Compound; Symmetry; System; Method; Remark; Volume [Å³/atom]; expt.
CsCl-type LiPd; Pm-3m; +3% equibiaxial strain in (111); DFT (LDA); -; 12.7; unstrained LiPd (Pm-3m): volume = 13.19 Å³/atom (diffraction)
rhombohedral Br6 K2 La1 Rb1; R3; -; optB88-vdW; -; 40.5; -
Cs2KCuF6; Fm-3m; -; HSEsol; -; 17.4; -
cubic Ga1 Rh1 Ti1 V1; F-43m; -; DFT-r2SCAN; -; 14.4; -
rhombohedral Ag1 Sc1 Te2; R3m; -; DFT-PBEsol; -; 28.1; -
orthorhombic Hg2 S2 Te3 Zn3; Imm2; -; HISS; -; 26.9; -
Y2NiZn; Amm2; -; DFT-r2SCAN; -; 21.8; -
cubic Cd3 Nb1; Pm-3m; -; DFT-r2SCAN; -; 19.5; volume = 18.72 Å³/atom (diffraction)
hexagonal P1 Pd1 Y1; P63/mmc; -; DFT-PBEsol; -; 18.3; -
monoclinic Ge3 Se1 Te2; C2/c; -; DFT-PBEsol; -; 24.3; -
monoclinic ordered In0.5Ga0.5Te; Cm; -; DFT-HSE06; -; 32.3; -
monoclinic Ba3 Cd2 Sb4 Sr1; Cm; -; SevenNet-0 (machine-learned potential); -; 37.4; -
Al2Ga4PAs5; Pmm2; -; DFT-PBEsol; -; 22.3; -
tetragonal Mg1 Ni2 P2; I4/mmm; -; DFT-r2SCAN; -; 13.1; -
Li7TaO6; R3; +2.4% biaxial strain in the (0001) plane; DFT (LDA); -; 9.2; -
monoclinic S2 Sn1 Zn1; C2/m; -; DFT-PBEsol; -; 19.8; -
orthorhombic Pb3 Si3 Sn2; Cmm2; -; DFT-r2SCAN; -; 31.0; -
monoclinic Ag1 Au3 In2 Pd6; Cm; -; PET-MAD-S 1.6 (machine-learned potential); -; 16.6; -
orthorhombic Nb1 Pd1 Ti2; Cmmm; -; OFR2; -; 16.1; -
monoclinic Au2 Cu3 Sn1; C2/m; -3% equibiaxial strain in (010); r2SCAN+SOC; -; 15.4; -
hexagonal Ga1 Mn1 Ni1; P63/mmc; -; DFT-r2SCAN; -; 13.0; -
orthorhombic Al2 Ru1 W1; Cmcm; -; DFT-r2SCAN; -; 14.4; -
Mn3Co; Pm-3m; -; DFT-PBEsol; doubtful; 10.2; -
MnCu2Ga; Fm-3m; -; DFT-HSE06; -; 13.7; -
trigonal O6 Ru2 Sr1; P-31m; -4.5% equibiaxial strain in (0001); DFT-r2SCAN; -; 13.3; -
orthorhombic Ge2 In1 Sr1 Zn1; Imm2; -; rSCAN; -; 22.9; -
monoclinic Cd3 Se3 Te1 Zn1; Pm; -0.8% equibiaxial strain in (010); DFT-HSE06; -; 28.7; -
hexagonal Al5 Pd1 Y3; P-62m; -; DFT-PBEsol; -; 20.2; -
MgSc3Co2; P4/mmm; -; DFT-HSE06; -; 19.0; -
hexagonal Fe1 Ga2 Si1; P63/mmc; -1.2% equibiaxial strain in (0001); HISS; -; 12.7; -
orthorhombic Al2O3 (aluminium oxide); Pnma; -; DFT-PBEsol; doubtful: two programs disagree under PBEsol; 11.0; Al2O3 (R-3c): volume = 8.50 Å³/atom (diffraction)
LiAuSi2; P-6m2; -; DFT-HSE06; -; 31.7; -